We ran DFT-PBE on rhombohedral Mn4Co4NiSn intermetallic [R3m] and found that its volume is 12.6 Å³ per atom. When trigonal CaMg5P4 (calcium magnesium phosphide) [P-3m1] is calculated with hybrid DFT (HSE06), the magnetic moment is 0.00 μB per atom. When tetragonal CoFe2F6 (cobalt iron fluoride) [P42/mnm] (element: Fe) is calculated with r2SCAN+U+V, the mean U by linear response in r2SCAN is 5.73 eV and the mean V to the ligands by linear response in r2SCAN is 1.06 eV. When tetragonal plumbous fluoride [P4/nmm] is calculated with DFT (r2SCAN), the formation energy is -2.53 eV per atom. As measured, PbF2 (orthorhombic, Pnma) has a formation enthalpy of -677 kJ/mol (298 K). When tetragonal PdThN2 (palladium thorium nitride) [I4/mmm] is calculated with the learned potential PET-MAD, at its own relaxed structure and not DFT's, the volume in a learned potential, at its own relaxed structure is 16.07 Å³ per atom, the formation energy in a learned potential, at its own relaxed structures is -0.801 eV per atom and the energy above rivals in a learned potential, at its own relaxed structures is 299 meV per atom. We ran PBEsol+DMFT at 600 K with a fixed double counting, paramagnetic on orthorhombic Co3Ni2Rh intermetallic [Amm2] (double counting: fixed, kelvin: 600) and found that its paramagnet's gap by DMFT is 0.0 eV, its mass enhancement by DMFT is 2.2, its electronic heat capacity coefficient γ by DMFT, per formula unit is 101.8 mJ/(mol K²), its paramagnet's largest lasting local moment along one axis by DMFT is 1.1 μB and its largest instantaneous local moment along one axis by DMFT is 1.71 μB. When cubic Sr2Sn intermetallic [Fm-3m] (temperature: 300, doping: 20) is calculated with DFT (r2SCAN), the conductivity mass with 10²⁰ electrons per cm³ at 300 K is 0.64 mₑ, the complexity factor with 10²⁰ electrons per cm³ at 300 K is 2.7, the peak power factor with electrons at 300 K for 10 fs along the best axis is 9.1 μW/(cm K²), the conductivity mass with 10²⁰ holes per cm³ at 300 K is 1.56 mₑ, the complexity factor with 10²⁰ holes per cm³ at 300 K is 2.7 and the peak power factor with holes at 300 K for 10 fs along the best axis is 17.2 μW/(cm K²). When tetragonal V11Rh5 intermetallic [P-4m2] is calculated with DFT (r2SCAN), the density is 8.32 g/cm³, the energy above competing phases is 23 meV/atom, the cohesive energy is 5.27 eV/atom and the states at Fermi level is 1.01 per eV per atom. When monoclinic RbCuFeF7 (rubidium copper iron fluoride) [C2] is calculated with r2SCAN+U (remark: the magnetic order is undecided), the magnetic moment is 0.30 μB per atom. When orthorhombic rubidium polyphosphate [Cmcm] is calculated with hybrid DFT (HSE06), the calculated least direct gap is 6.36 eV. We ran r2SCAN+U+rVV10 on trigonal MgTiSeCl3 [P-3m1] and found that its calculated band gap is 0.10 eV. When CsWTc2As3 [P21/m] is calculated with r2SCAN+rVV10, the volume is 25.3 Å³ per atom. When Rb5Ni2Pd3F15 [R-3m] is calculated with r2SCAN linear response, the magnon bandwidth by linear response is 289 meV. When tetragonal CsNb4O6 (cesium niobium oxide) [P4/mmm] is calculated with DFT (r2SCAN), the density is 6.76 g/cm³, the energy above competing phases is 44 meV/atom, the cohesive energy is 6.36 eV/atom and the states at Fermi level is 0.28 per eV per atom. When rhombohedral RhBO3 [R-3c] is calculated with r2SCAN+rVV10, the density is 6.01 g/cm³, the energy above competing phases is -40 meV/atom and the cohesive energy is 5.94 eV/atom. When cubic perovskite lead hafnium oxide is calculated with hybrid DFT (HSE06), the calculated least direct gap is 3.50 eV, the density is 10.21 g/cm³ and the energy above competing phases is 79 meV/atom. Experiment gives PbHfO3 (perovskite, Pbam) a band gap of 3.4 eV (optical measurement).